C [Fd-3m] by HSE03 -> theoretical band-gap energy 5.08 eV [observed: band gap 5.47 eV (diamond, 300 K)]
cubic double perovskite La$_{2}$CoFeO$_{6}$ by PBE (remark: doubtful) -> average electron effective mass 0.58 m_e
Fe5 Ni3 [Cmmm, No. 65] by PBE (remark: doubtful: it includes the strain energy of another functional's geometry) -> E$_{form}$ 0.10 eV/atom
Al5 Nb3 [Pmmm, No. 47] by PBEsol -> average volume per atom 16.0 Å³/atom
C3 Ti5 W1 [Cm, No. 8], +2.25% shear strain between [010] and [100] by PBEsol -> density of states within about 0.2 eV of the Fermi energy 0.616 states/eV per atom, elastic strain energy 2.529 meV atom⁻¹, shearing stress (τ) 2.790 GPa
LiTaO3 [P4/mbm] by PBEsol -> E$_{form}$ -2.70 eV/atom [observed: LiTaO3 (hexagonal, R3c): formation enthalpy -1419.2 kJ/mol, or -2.9418 eV/atom (298 K)]
HfNb3N4 [R-3m], at 4 GPa by PET-MAD-S 1.6 (machine-learned potential) -> average volume per atom 10.8 Å³/atom
Cs (cesium) [Im$\bar{3}$m, No. 229], -2.4% uniaxial strain along [001], other dimensions held by optB88-vdW -> theoretical band-gap energy 0.00 eV [observed: unstrained Cs (bcc, Im-3m): band gap 0 eV (a metal, no gap)]
K2 O6 Ta1 V1 [P4/mmm, No. 123], at 4 GPa by vdW-DF-cx (remark: doubtful: the gap is so narrow that the bands may be crossed or inverted) -> theoretical band-gap energy 0.10 eV
LuAlO3 [P63/mmc], -1.5% biaxial strain in the (10-10) plane by PET-OMAD-S (machine-learned potential) -> average volume per atom 11.1 Å³/atom
cristobalite-like boron phosphate, -1.5% uniaxial strain along [110], other dimensions held by r2SCAN (remark: without LO-TO splitting) -> highest-frequency Γ mode without LO–TO splitting 1126 cm-1
Co2 Ni1 Pt1 [P4/mmm, No. 123] by r2SCAN -> density of states within about 0.2 eV of the Fermi energy 0.778 states/eV per atom, average v$_{F}$ 3.855 10⁵ m/s, degree of spin polarisation around E$_{F}$ -64.84 %, largest on-site spin moment 2.136 μB
Fe4CoPt5 [P4/mmm] by PET-OMat-S (machine-learned potential) (remark: without LO-TO splitting) -> highest-frequency Γ mode without LO–TO splitting 291 cm-1
Mo1 S1 Se1 [P3m1, No. 156] by HSE06@PBE -> theoretical minimum vertical band gap 1.121 eV
ordered Hf$_{0.25}$Zr$_{0.5}$Ti$_{0.25}$O$_{2}$ [P2/m, No. 10], +2% biaxial strain in the (001) plane, other dimensions held by PBE0 -> theoretical band-gap energy 4.54 eV
B2 Fe1 Mn1 [P2$_{1}$/m, No. 11] by PBE -> net magnetic moment μ 0.77 Bohr magnetons per atom [observed: B2 Fe1 Mn1 (alloy, Pnma): saturation moment per atom 0.6816 μB (magnetometry)]